Simulation summary

compound & symmetry & theory & remark & result & lab value \\
\hline
tetragonal KN3 & I4/mcm & r2SCAN, of the electrons alone, at long wavelengths & - & refractive index n 1.574; refractive index anisotropy (Δn) 0.222 & size of the birefringence 0.14 (at 589 nm, approximate value) \\
trigonal Li3BrCl2 & P-3m1 & PBEsol, quasi-harmonic to first order & - & direction-averaged linear CTE at 300 K from PBEsol 48.8 ×10⁻⁶ K⁻¹; mode-averaged Grüneisen parameter at 300 K calculated with the PBEsol functional 2.04; αV BT (300 K, PBEsol) 4.46 MPa/K & - \\
La4Ru3 & I-43d & DFT (r2SCAN) & - & spin polarization of the current (negative for minority spin) 0.0 %; minimum plasma energy ħω_p over all directions 0.87 eV; largest plasma energy ħω_p along any direction 0.87 eV; resistivity scaling figure of merit ρ0 × λ 153.0 10⁻¹⁶ Ω m²; ρλ along the best axis 153.0 10⁻¹⁶ Ω m²; (ρλ)_max (worst axis) 153.0 10⁻¹⁶ Ω m² & - \\
BaGa4As4O13 & I-4 & DFT (r2SCAN) & - & larger of the average electron and hole effective masses 7.33 m₀; electron–hole mass asymmetry (larger mean mass divided by smaller) 6.02 & - \\
tetragonal Mg4In4Sn & I4/mmm & DFT (r2SCAN) & - & width of the hyperbolic energy window 0.00 eV; chroma √(a*² + b*²) 3; perceptual lightness L* 95; a* -1; CIELAB yellow-blue coordinate b* 3; minimum plasma energy over polarizations 5.34 eV & - \\
orthorhombic BCTSe & I222 & DFT (r2SCAN) & - & V/N 27.5 Å³ per atom & BaCu2SnSe4 (Ama2): volume 26.37 Å³/atom (298 K, diffraction) \\
tetragonal ZrPd2 & I4/mmm & DFT (r2SCAN) & - & V/N 17.2 Å³ per atom & - \\
hexagonal Sb2Si3O9 & P6_3/m & r2SCAN+rVV10 & - & ρ 4.18 g/cc; energy above the convex hull of competing phases -4 meV per atom; E_coh per atom 5.75 eV/atom & - \\
tetragonal TlHCl2 & I4/mcm & DFT (r2SCAN) & - & high-frequency dielectric constant ε∞ (r2SCAN) 3.66 & - \\
Ba2AlSbO6 & Fm-3m & DFT (r2SCAN) & - & largest principal effective mass of holes 1.81 m₀; splitting between the top two valence bands at the VBM 0.00 eV; closest approach in energy of the next band to the lowest conduction band in the vicinity of the CBM 3.45 eV; minimum splitting between the top two valence bands near the VBM 0.00 eV; absolute CBM offset between spin channels 0.00 eV; splitting between the spin-up and spin-down valence band maxima 0.00 eV & - \\
tetragonal Li9Pb7 & P4/mmm & DFT (r2SCAN) & - & formation enthalpy -0.32 eV/atom & - \\
cubic LiScRuSn & F-43m & DFT (PBEsol) & - & Allen–Dynes logarithmic average frequency 16.5 meV; clean-limit London penetration depth 53 nm; ξ_clean 328 nm; Fermi-surface variation of the superconducting energy gap Δ 25 %; λ⟨ω²⟩ 207 meV² & - \\
trigonal Pd2Te4Se3 & P3m1 & r2SCAN+rVV10, for the best-conducting or the mean polarisation & above a zero of ε1 at 0.24 eV that is too damped to count & energy ħω_pl of the lowest plasma resonance (highest-conductivity or mean polarisation) 19.19 eV & - \\
tetragonal sodium tetrafluoroaurate(III) & P4/mcc & DFT (r2SCAN) & - & theoretical energy band gap 2.57 eV & - \\
Cs2Se3 & Cmc21 & r2SCAN+rVV10 & - & pressure coefficient of the mean refractive index 127.25 10⁻³ per GPa; stress-optical constant C_max 125.59 per TPa; maximum acousto-optic figure of merit M2 for longitudinal waves 697.51 10⁻¹⁵ s³/kg; highest value of the Brillouin figure n⁷p²/(ρv) 5026 10⁻⁹ m² s/kg & - \\
tetragonal AgGaSiTe4 & I-4 & at 0 K, r2SCAN+rVV10 & - & largest clamped electro-optic coefficient 6.66 pm/V; maximum n³r (clamped) 178.4 pm/V; clamped n³r/ε in the optimal direction (ε parallel to the applied field) 16.33 pm/V & - \\